Simulation summary

| formula | space group | case | method | result | experiment |
|---|---|---|---|---|---|
| orthorhombic tridymite (silicon dioxide) | C222_1, orthorhombic | -0.8% uniaxial strain along [100] | HSE06 hybrid DFT | lattice constant a 4.990 Å; lattice constant b 8.860 Å; lattice constant c 8.320 Å; density 2.170 g/cm³; mean distance to the nearest neighbour 1.606 Å; shortest distance from Si to its first shell of neighbours 1.602 Å | SiO2 (C2221): a = 5.034, b = 8.755, c = 8.212 Å (diffraction, on the paper's own axes); unstrained SiO2 (α-tridymite, C2221): density 2.26 g/cm³ |
| Zn3HgS2Se2 | Cmm2, orthorhombic | - | HSE06 hybrid DFT | lattice constant a 8.020 Å; lattice constant b 8.052 Å; lattice constant c 5.682 Å; density 5.601 g/cm³; mean distance to the nearest neighbour 2.420 Å; mean distance from Zn to its 4 nearest neighbours 2.423 Å | - |
| lanthanum(III) oxide | P-3m1, trigonal | at 8 GPa | r2SCAN meta-GGA | lattice constant a 3.896 Å; lattice constant c 5.876 Å; density 7.005 g/cm³; mean distance to the nearest neighbour 2.403 Å; mean distance from the La site to its 7 nearest neighbours 2.485 Å | La2O3 (P-3m1) at ambient pressure: density 6.58 g/cm³; La2O3 (hexagonal, P-3m1) at ambient pressure: a = 3.937, c = 6.13 Å |
| Zn3MgSi4As8 | P1, triclinic | - | HSE06 hybrid DFT | lattice constant a 6.516 Å; lattice constant b 6.793 Å; lattice constant c 8.009 Å; density 4.367 g/cm³; mean distance to the nearest neighbour 2.386 Å | - |
| LiO | P42/mnm | -3% biaxial strain in the (001) plane | HSE06 hybrid DFT | lattice constant a 4.629 Å; lattice constant c 3.488 Å; density 2.039 g/cm³; mean distance to the nearest neighbour 1.699 Å; shortest distance from O to its first shell of neighbours 1.491 Å; longest distance from O to its first shell of neighbours 1.491 Å | unstrained LiO (hexagonal, P63/mmc): density 2.31 g/cm³ (298 K) |
| Zn2Cd4Se5Te | P3m1, trigonal | at 1 GPa | r2SCAN meta-GGA | lattice constant a 4.233 Å; lattice constant c 21.09 Å; density 5.597 g/cm³; mean distance to the nearest neighbour 2.580 Å; shortest distance from Se to its first shell of neighbours 2.451 Å; longest distance from Se to its first shell of neighbours 2.639 Å | - |
| Mg2PN3 | Cmc2_1, orthorhombic | - | r2SCAN meta-GGA | lattice constant a 9.712 Å; lattice constant b 5.645 Å; lattice constant c 4.692 Å; density 3.140 g/cm³; mean distance to the nearest neighbour 1.777 Å; mean distance from Mg to its 4 nearest neighbours 2.098 Å | a = 9.759, b = 5.635, c = 4.743 Å (diffraction, on the paper's own axes) |
| nickel aluminum germanide NiAlGe | F-43m, cubic | at 4 GPa | r2SCAN meta-GGA | lattice constant a 5.539 Å; density 6.187 g/cm³; mean distance to the nearest neighbour 2.399 Å; shortest distance from Al to its first shell of neighbours 2.399 Å; longest distance from Al to its first shell of neighbours 2.399 Å; change in volume -2.716 % | - |